Calculated properties

Crystal	Space group	Case	Functional	Remark	Result	experiment
Ca4HgO5	I4/m	-	TPSSh	-	theoretical energy band gap 1.93 eV	-
ordered AlAs0.5Sb0.5	C222	-	TPSSh	-	theoretical smallest valence-to-conduction band gap at the same k-point 1.687 eV	-
half-Heusler TiPtGe	F-43m	+1.5% biaxial strain in the (110) plane	DSH+SOC	-	theoretical smallest valence-to-conduction band gap at the same k-point 2.207 eV	-
Mg2GeSe4	Fd-3m	-	DFT (PBEsol)	-	ΔH_f -0.72 eV atom⁻¹	-
K2Tl3InI6 (potassium thallium indium iodide)	C2	-	DFT (r2SCAN)	doubtful	electron effective mass m* 0.47 m0	-
Sc2ZrGaC (scandium zirconium gallium carbide)	P4/mmm	-	PET-OMat-S (machine-learned potential)	-	lowest ω_opt(Γ) (< 0 if imaginary) 129.9 cm-1	-
V4NbB4 (vanadium niobium boride)	I4/m	-	DFT (PBEsol)	-	density of states N(E) averaged over approximately E_F ± 0.2 eV 0.514 states/eV per atom; VRH shear modulus G 112.2 GPa; aggregate Young's modulus Y (VRH) 286.6 GPa; single-crystal elastic constant C11 453.8 GPa; single-crystal elastic constant C12 114.4 GPa; single-crystal elastic constant C13 66.71 GPa	-
CoPtCu10	C2/m	-	PET-OMat-S (machine-learned potential)	-	ΔH_f 0.02 eV atom⁻¹	-
ZrCdSeO6	P312	-	LDA+U	-	electron effective mass m* 0.35 m0	-
HfThCl8 (hafnium thorium chloride)	I-4m2	-	CAM-B3LYP+SOC	without LO-TO splitting	highest optical phonon frequency at Γ 348 cm-1	-
VGaF6 (vanadium gallium fluoride)	R-3	+0.75% biaxial strain in the (0001) plane	DFT (PBEsol)	-	magnetic moment per atom 0.25 μ_B/atom	-
Ir3Ga2Al	P4/mmm	-	PET-OMat-S (machine-learned potential)	-	lowest ω_opt(Γ) (< 0 if imaginary) 66.71 cm-1	-
PdNi5	Cmmm	-	vdW-DF-C09	-	magnetic moment per atom 0.59 μ_B/atom	-
Al2Cu2NiRhNb2	P-4m2	-	DFT (r2SCAN)	-	ΔH_f -0.39 eV atom⁻¹	-
La6SbAs3Se2	C2	-	DFT (r2SCAN)	-	⟨d_NN⟩ (La site, 6-fold coordination) 3.116 Å	-
Ba2Mg2Al intermetallic	C2/m	-	PET-OMat-S (machine-learned potential)	-	volume per atom 35.8 Å3/atom	-
RuRhGa2 intermetallic	P4/mmm	-	DFT (PBEsol)	-	⟨ρλ⟩ (orientational average) 11.52 10⁻¹⁶ Ω m²; ρλ figure of merit for basal-plane transport 11.45 10⁻¹⁶ Ω m²; out-of-plane (c-axis) ρλ product 11.66 10⁻¹⁶ Ω m²; VRH Poisson's ratio 0.303; longitudinal acoustic velocity (polycrystalline average) 5.771 km s⁻¹; polycrystalline transverse sound velocity 3.070 km s⁻¹	-
Zn4AsPN6	Cm	-	DFT (PBEsol)	-	lowest ω_opt(Γ) (< 0 if imaginary) 123.7 cm-1; direction-averaged optical dielectric constant 5.881; direction-averaged n(0) 2.425	-
BaScAgTeSe2	Cmc21	-	r²SCAN+D3(BJ)-ATM	-	volume per atom 26.9 Å3/atom	-
K4H3Br	Pmmm	-	DFT (PBEsol)	doubtful	hole effective mass (harmonic mean over directions) 1.924 m0	-
β-ErH2	-	-2% biaxial strain in the (110) plane	DFT (PBEsol)	-	density of states N(E) averaged over approximately E_F ± 0.2 eV 2.216 states/eV per atom; mean Fermi speed 0.702 10⁵ m/s; spin polarization ratio near the Fermi energy -89.76 %; maximum spin magnetic moment on a single atom 2.538 μ_B; strain-induced change in total energy 10.89 meV atom⁻¹; average in-plane stress (σ_xx + σ_yy)/2 (tensile > 0) -4.220 GPa	unstrained ErH2 (Fm-3m): ordered moment 2.75 μB (powder, for Er, 166Er Mössbauer hyperfine field)
TeAsCl	P63mc	-1.2% uniaxial strain along [1-100]	rVV10	-	strain-induced change in total energy 0.719 meV atom⁻¹; tension-positive uniaxial stress -0.696 GPa	-
MgCdZnS3 (magnesium cadmium zinc sulfide)	P3m1	-	DFT (LDA)	-	theoretical smallest valence-to-conduction band gap at the same k-point 1.507 eV	-
MnPd2Pt	P4/mmm	-	DFT (r2SCAN)	-	density of states N(E) averaged over approximately E_F ± 0.2 eV 0.799 states/eV per atom; mean Fermi speed 4.199 10⁵ m/s; spin polarization ratio near the Fermi energy -19.18 %; maximum spin magnetic moment on a single atom 4.218 μ_B	-
Cs2NaAlBr6	Fm-3m	-	DFT (PBEsol)	doubtful	hole effective mass (harmonic mean over directions) 1.170 m0	-
ZrTaN2 (zirconium tantalum nitride)	P-3m1	-	DFT (PBEsol)	-	volumetric mass density 10.95 g/cm^3; average distance from each atom to its closest neighbor 2.235 Å; lattice parameter a 3.000 Å; c-axis length 5.844 Å	-
CaZnGe	P4/nmm	-	DFT (PBEsol)	-	bulk modulus B_0 58 GPa	-
Zr2NiAl8 intermetallic	P4/mmm	-	DFT (PBEsol)	-	single-crystal elastic constant C33 194.5 GPa; single-crystal elastic constant C44 65.28 GPa; VRH Poisson's ratio 0.248; longitudinal acoustic velocity (polycrystalline average) 6.946 km s⁻¹; polycrystalline transverse sound velocity 4.019 km s⁻¹; Debye temperature Θ_D from the average sound velocity 524.0 K	-
Au4Ag2ZnCd	I4/mmm	+1% uniaxial strain along [110]	DFT (r2SCAN)	-	density of states N(E) averaged over approximately E_F ± 0.2 eV 0.274 states/eV per atom; strain-induced change in total energy 0.089 meV atom⁻¹; tension-positive uniaxial stress 0.148 GPa	-
ordered Hg0.5Zn0.5S	Pmn21	-	PET-OMAD-S (machine-learned potential)	-	volume per atom 22.0 Å3/atom	-
SnPtGe	F-43m	-	PET-OMat-S (machine-learned potential)	-	volume per atom 21.1 Å3/atom	-
LaNiO2 (lanthanum nickel oxide)	P4/mmm	-1% biaxial strain in the (100) plane	DFT (PBEsol)	-	magnetic moment per atom 0.00 μ_B/atom	-